Calculated properties

Task: estimate the DFT (PBEsol) result for Ta3Nb2CrC6 in P3m1 (-1.5% uniaxial strain along [1-100]).
Answer: unit cell dimension a 3.094 Å, cell length c 15.07 Å, D$_{calc}$ 11.23 g/cm3, mean nearest-neighbour distance 2.168 Å, shortest C nearest-neighbour distance 2.085 Å and d$_{max}$ from C to its first coordination shell 2.233 Å

Q: What does DFT (PBEsol) give for MnB$_{4}$ in Immm?
A: The DOS within ~0.2 eV of E$_{F}$ is 0.156 states/eV per atom, the spin polarization near the Fermi level is -14.58 % and the maximum site-projected spin moment is 0.563 Bohr magnetons.

Task: estimate the hybrid DFT (HSE06) result for Ba$_{2}$LaIrO$_{6}$ in C2/m (-1% biaxial strain in the (001) plane).
Answer: net magnetic moment μ 0.20 Bohr magnetons per atom

Task: estimate the PET-OMat-S (machine-learned potential) result for K$_{2}$AuAgTe$_{2}$ in C2/m.
Answer: atomic volume 39.7 Å³/atom

Task: estimate the DFT (PBEsol) result for PdGe2 in Cmce.
Answer: atomic volume 17.1 Å³/atom

Task: estimate the r2SCAN+D3(BJ) result for TaWMo$_{2}$S$_{8}$ in P3m1.
Answer: bulk modulus B$_{0}$ 60 GPa

Q: What does PBEsol+SOC give for CoNi$_{3}$ in P-6m2?
A: The maximum site-projected spin moment is 1.691 Bohr magnetons and the largest single-atom μ$_{orb}$ (magnitude) is 0.070 Bohr magnetons.
In experiments on CoNi3 (alloy, Fm-3m), the ordered moment is 1.9 μB (for Co, neutron diffuse scattering).

Q: What does hybrid DFT (HSE06) give for NbRu$_{5}$Al$_{4}$ in P4/mmm?
A: The atomic volume is 13.7 Å³/atom.

Task: estimate the PET-OMat-S (machine-learned potential) result for Ta$_{2}$PdSb$_{3}$ in P-4m2.
Answer: enthalpy of formation -0.10 eV per atom

Task: estimate the hybrid DFT (HSE06) result for Zr2TiCo2Si3 in Cmc21 (+2% biaxial strain in the (001) plane, other dimensions held).
Answer: DOS within ~0.4 eV of E$_{F}$ 0.515 states/eV per atom, strain energy per atom 15.32 meV atom⁻¹ and mean in-plane stress σ$_{∥}$ (positive = tensile) 7.925 GPa

Q: What does DFT (r2SCAN) give for YSc2InN4 in Pmmm?
A: The electron effective mass m* is 0.34 m₀.

Task: estimate the r2SCAN-L result for MoAl$_{5}$ in P6$_{3}$22 (remark: doubtful: it includes the strain energy of another functional's geometry).
Answer: relative energy vs. the P321 polymorph -5.79 meV atom⁻¹